First-principles data

GGA-PBEsol run on Ti2CSn MAX phase in P63/mmc, #194, substitutional germanium on the tin site (GeSn), 1 in every 8, with +1.6% equibiaxial strain parallel to (0001) in the ordered crystal's frame finished: substitutional energy = -0.07 eV
LDA run on ZrSnS2Se2 in Pm, neutral S-on-Se antisite (next to 2 Sn and 1 Zr), 24-atom cell (remark: doubtful) finished: density of states N(E) averaged over approximately EF ± 0.4 eV = 0.193 states/eV per atom
SevenNet-l3i5 (machine-learned potential) run on MgZn3O4 in P3m1, #156, neutral magnesium vacancy defect (VMg) (site 2 of 2), 48-atom simulation cell, with respect to the elemental phases finished: defect formation energy = 7.78 eV
GGA-PBE run on K2NbSbO6 in Fm-3m, #225, substitutional hafnium on the niobium site (HfNb), substituted fraction x = 1/4 finished: cell length a = 8.077 Å, mean distance between the dopant and its 6 nearest neighbours = 2.072 Å, per-atom volume change ΔV/V0 = 1.414 %
r²SCAN run on monoclinic CDP in P21/m, #11, neutral interstitial oxygen (O_{i}), 32 atoms per supercell finished: total magnetic moment per cell = 2 μ_B
GGA-PBE run on Li2ZnSiGeO6 in P2 finished: directionally averaged hole effective mass (harmonic mean) = 3.008 m₀, excess enthalpy over a mechanical mixture of P2 Li2ZnGe2O6 and P2 Li2ZnSi2O6 = 6.202 meV per atom
LDA run on zirconium oxide sulfide in P213, #198 finished: ΔHf = -2.83 eV per atom
PBE0@PBE run on Cs3TaO8 in I-42m, Cl substituting for O (site 1 of 2), 1 in 16 finished: calculated gap between the highest occupied and lowest unoccupied levels = 3.520 eV, total magnetic moment per cell = 1 μ_B, maximum local spin moment = 0.308 μ_B
PET-OMat-S+D3(BJ) (machine-learned potential) run on Sn3SSe5 in P31m finished: elastic stiffness coefficient c44 = 9.49 GPa, Poisson's ratio (Hill) = 0.286
PET-OMat-S (machine-learned potential) run on InAl3 in Pmmm (remark: doubtful: it relaxed to a cell whose proportions differ from the given one's by over 8%) finished: ΔHf = 0.12 eV per atom
GGA-PBEsol run on Mg5Zn2O7 in C2/m finished: min. internuclear distance = 2.082 Å
HSE06@PBE run on NaPSe2 in C2/m finished: calculated widest gap in the density of states around EF = 1.142 eV, calculated gap between the highest occupied and lowest unoccupied levels = 1.142 eV
GGA-PBE run on Na2PtO2 in Immm, neutral Pt interstitial, under -1.2% of biaxial strain in the (001) plane, 35-atom cell finished: max. displacement of host atoms = 0.247 Å
GGA-PBEsol run on SnGeSTe(11-20) surface in R3m, #160, t_film = 6.2 Å finished: E_surf = 0.42 J/m²
GGA-PBE run on Na3LiS6 in Cm, #8 (remark: doubtful) finished: directionally averaged hole effective mass (harmonic mean) = 1.647 m₀
GGA-PBEsol run on Ag3Al4(11-20) surface in R3m, #160, t_film = 7.3 Å finished: density of states N(E) averaged over approximately EF ± 0.2 eV = 0.375 states/eV per atom
GGA-PBE run on zirconium orthogermanate, (001) slab, thickness ≈ 11 Å, S substituted for the outermost O finished: ionization energy = 6.05 eV
GGA-PBEsol run on Al5GaN6 in P31m finished: calculated band gap = 3.70 eV
SevenNet-0 (machine-learned potential) run on Sb2SSeI2 in Pmn21, Mg substituting for Sb (3-fold site), 1 in 8 (remark: doubtful: it includes the strain energy of another functional's geometry) finished: substitutional energy = -1.49 eV
PBE+D3(BJ) run on NbSnS4 in P2/m, #10, two-dimensional crystal, 1-layer slab finished: cleaving energy = 0.42 J/m²
GGA-PBE run on Ge2N2O(010) surface in Cmc21, #36, t_film = 5.8 Å finished: ionization energy = 6.40 eV
r²SCAN run on HfZr4O10 in I4/m, #87 finished: electron effective mass = 0.87 m₀
GGA-PBE run on silver indium ditelluride in P-4m2, #115 finished: cell volume per atom = 35.4 Å³/atom; vs expt.: AgInTe2 (I-42d): volume 33.02 Å³/atom (diffraction)
MACE-MPA-0 (machine-learned potential) run on TiMoN in I41md, (110) surface, 7.4 Å film finished: E_surf = 2.41 J/m²
GGA-PBE run on MoSi7C8 in R3m, #160, substitutional nitrogen on the carbon site (NC) (site 1 of 8), x_N = 12.5% finished: density of states N(E) averaged over approximately EF ± 0.4 eV = 0.196 states/eV per atom
PBE+D3(BJ) run on BiSbTe2 in P3m1, #156, neutral antimony vacancy defect (VSb) (site 3 of 3), 36 atoms per supercell finished: mean outward displacement of first-shell atoms from the defect site = -0.127 Å, max. displacement of host atoms = 0.140 Å
GGA-PBEsol run on VPtSi(110) surface in F-43m, #216, t_film = 8.1 Å finished: mean distance to the closest neighbouring atom = 2.440 Å, distance between the top and bottom atomic planes of the slab = 6.201 Å, min. internuclear distance = 2.363 Å
PET-MAD-S 1.6+D3(BJ) (machine-learned potential) run on Al2B3As4P in Cm, #8 finished: K0 = 102 GPa
SCAN run on rock-salt yttrium mononitride finished: calculated minimum direct energy gap = 0.926 eV; vs expt.: smallest direct gap 1.45 eV (powder, optical absorption edge)
GGA-PBE run on rutile vanadium(IV) oxide finished: ΔHf = -2.37 eV per atom; vs expt.: formation enthalpy -713 kJ/mol (tetragonal)
GGA-PBEsol run on WAs in I41md, (110) surface, 3.5 Å film (remark: doubtful: it includes the strain energy of another functional's geometry) finished: E_surf = 1.60 J/m²
LDA run on Sn8Sb4Br3Cl in R-3m finished: ΔHf = -0.41 eV per atom